DFT results

Task: estimate the r²SCAN result for high-pressure clinoenstatite (MgSiO3) [C2/c] (+3.6% shear strain between [001] and [010]).
Answer: computed band gap 5.54 eV
In the lab, unstrained MgSiO3 (enstatite, Pbca) shows a band gap of 8.8 eV (300 K, normal-incidence specular reflectance).

Task: estimate the r²SCAN result for PtTe [#84].
Answer: density 11.13 g/cm³, mean distance to the nearest neighbour 2.604 Å, lattice constant a 7.213 Å, lattice constant c 7.402 Å and mean distance from the Te site to its 4 nearest neighbours 2.618 Å

Task: estimate the r²SCAN result for CoNiAgCu [#25] (uniaxial strain ε = +1% along [001]).
Answer: uniaxial stress, positive in tension 1.576 GPa

Task: estimate the PBEsol result for Hf3TaBi2As2 [#156] (lattice parameters set to Hf3ZrBi2As2 values).
Answer: elastic constant C33 159.1 GPa, elastic constant C44 93.03 GPa, Poisson's ratio (Hill average) 0.289, longitudinal speed of sound in a polycrystal 3.796 km/s, transverse speed of sound in a polycrystal 2.068 km/s and elastic Debye temperature 245.1 K

Task: estimate the BEEF-vdW result for Ni5AuIn9 [#157].
Answer: density of states within about 0.4 eV of the Fermi level 0.304 states/eV per atom

Q: What does MACE-MPA-0 (machine-learned potential) give for KUCuTe3 [#63] (remark: without LO-TO splitting)?
A: The highest zone-center phonon is 151 cm⁻¹.

Task: estimate the PET-OMat-S (machine-learned potential) result for MnFe3N4 [#215].
Answer: lowest optical phonon at the zone centre (negative if imaginary) 153.2 cm⁻¹

Q: What does vdW-DF-C09 give for C40 CrSi2 [#180] (uniaxial strain ε = +1% along [0001])?
A: The computed band gap is 0.37 eV.
As measured, unstrained CrSi2 (hexagonal C40, P6222) has a band gap of 0.4 eV (quoted from earlier experiments).